Calculated properties

Experimentally, PbTiO3 (macedonite, P4mm) has a formation enthalpy of -1198.7 kJ/mol (298.15 K). DFT (LDA) predicts that cubic perovskite PbTiO3 has an E_f of -2.67 eV/atom.
Experimentally, unstrained La2NiO4 (Cmce) has a volume of 13.47 Å³/atom (diffraction). DFT (PBEsol) gives La2NiO4 (#69) (-1.2% biaxial strain in the (110) plane) a cell volume per atom of 12.8 Å3/atom.
DFT (LDA) predicts that Ni4AgCuSn2 (#166) has a computed band-gap energy of 0.00 eV.
PET-OMat-S (machine-learned potential) gives TiNbAlC (#164) (-1.5% uniaxial strain along [0001]) a cell volume per atom of 14.3 Å3/atom.
MACE-MPA-0 (machine-learned potential) gives PbRuO3 (#221) (remark: without LO-TO splitting) a highest-frequency Γ mode without LO–TO splitting of 494 cm^-1.
DFT (PBE) predicts that InS (#221) (remark: doubtful: it includes the strain energy of another functional's geometry) has an E − E(I4/mcm) of 293.6 meV/atom.
DFT (PBE) predicts that SiGeO4 (#65) (+1.5% uniaxial strain along [001]) (remark: without LO-TO splitting) has a highest-frequency Γ mode without LO–TO splitting of 842 cm^-1.
DFT (PBEsol) gives PdNi6Al (#123) (-0.8% biaxial strain in the (001) plane) a density of states within about 0.2 eV of the Fermi energy of 1.290 states/eV per atom, a spin polarisation in the vicinity of the Fermi level of -56.89 %, a highest spin magnetic moment among all atomic sites of 0.474 Bohr magnetons, an elastic strain energy of 1.171 meV/atom and a mean in-plane stress σ∥ (positive = tensile) of -1.819 GPa.
DFT (PBEsol) predicts that SrHfTa2O8 (#8) (+1.5% biaxial strain in the (001) plane) has a cell parameter a of 15.30 angstrom, a b-axis length of 3.923 angstrom, a unit cell dimension c of 5.617 angstrom, a density of 7.517 g/cc, a mean nearest-neighbour distance of 1.976 angstrom and a shortest O–X distance (X in the first shell) of 1.824 angstrom.
rigid-ion Morse (force field) gives BaCaTi2O6 (Fm-3m) (+1.5% biaxial strain in the (111) plane) a cell volume per atom of 12.4 Å3/atom.
DFT (PBEsol) gives CdZnV2O7 (#5) a computed band-gap energy of 2.35 eV.
In the lab, YSe (Fm-3m) at ambient pressure shows a volume of 23.19 Å³/atom (diffraction). DFT (PBEsol) gives rock-salt YSe (Fm-3m) (at 3 GPa) a cell volume per atom of 22.3 Å3/atom.
DFT (PBE) predicts that AlB2P3 (#36) (at 16 GPa) has a density of states within about 0.4 eV of the Fermi energy of 0.080 states/eV per atom.
MACE-MPA-0 (machine-learned potential) predicts that Hf3TiO8 (#115) has a cell volume per atom of 11.0 Å3/atom.
GW (G0W0@PBE) gives RbPbI2Br (P4/mmm) (at 3 GPa) a computed lowest direct bandgap of 1.643 eV.
Measurements on unstrained NiF2 (P42/mnm) find a volume of 11.11 Å³/atom (diffraction). PBE+U gives rutile NiF2 (P42/mnm) (-2.4% biaxial strain in the (001) plane) a cell volume per atom of 11.0 Å3/atom.
DFT (r2SCAN) gives Cu2FeSSe2 (#156) a density of states within about 0.4 eV of the Fermi energy of 0.446 states/eV per atom, a spin polarisation in the vicinity of the Fermi level of -14.27 % and a highest spin magnetic moment among all atomic sites of 2.997 Bohr magnetons.
In experiments on CdSe (F-43m), the band gap is 1.71 eV (zinc blende). hybrid DFT (HSE06) predicts that zinc-blende CdSe (#216) has a computed band-gap energy of 1.17 eV.
Experiment gives Sr2GaNbO6 (I4/m) a band gap of 3.8 eV (powder, diffuse reflectance). RPBE predicts that Sr2GaNbO6 (#225) has a computed band-gap energy of 3.44 eV.
DFT (PBEsol) predicts that YSc3AlN5 (#8) (-1% biaxial strain in the (010) plane) has a strain along the (010) plane normal of 0.635 %.
DFT (r2SCAN) gives Li2HgBi (#216) (on the lattice of Li2AuBi) a mean nearest-neighbour distance of 2.919 angstrom and a mean Hg-site bond distance (CN = 8) of 2.919 angstrom.
DFT (PBE) predicts that Fe5CdO8 (#216) (at 6 GPa) has a cell volume per atom of 11.1 Å3/atom.
DFT (LDA) gives C14 Laves phase BaMg2 a computed band-gap energy of 0.00 eV.
DFT (r2SCAN) gives Cu2ZnTiS4 (Pmn21) a conduction-band effective mass of 1.84 mₑ.
HSE06@PBE gives SnGeSSe (Pm) (+1% biaxial strain in the (001) plane) a computed band-gap energy of 1.23 eV.
DFT (PBE) gives W2MoO9 (#123) a density of states within about 0.4 eV of the Fermi energy of 0.120 states/eV per atom.
In the lab, GaP (F-43m) shows a static permittivity of 11.1 (cubic). DFT (PBEsol) predicts that cubic GaP has a low-frequency dielectric constant of 12.6.
DFT (PBEsol) gives L12 TiAl3 (#221) (remark: without LO-TO splitting) a highest-frequency Γ mode without LO–TO splitting of 353 cm^-1.
In experiments on CoSi2 (Fm-3m), the bulk modulus is 158 GPa (298 K, 660 A film on Si(100), from fitted C11 and C12, Brillouin scattering). PET-OMat-S (machine-learned potential) gives fluorite-type CoSi2 (#225) a bulk elastic modulus of 178 GPa.
Measurements on AlP (F-43m) find a bulk modulus of 95 GPa. r2SCAN+D3(BJ) gives wurtzite AlP (#186) a bulk elastic modulus of 93 GPa.
PET-MAD-S 1.6 (machine-learned potential) predicts that WIr (#123) (remark: without LO-TO splitting) has a highest-frequency Γ mode without LO–TO splitting of 152 cm^-1.
PBEsol+D3(BJ) predicts that HgZnSeTe (#160) (+2.4% biaxial strain in the (0001) plane) has an elastic strain energy of 9.066 meV/atom and a mean in-plane stress σ∥ (positive = tensile) of 2.197 GPa.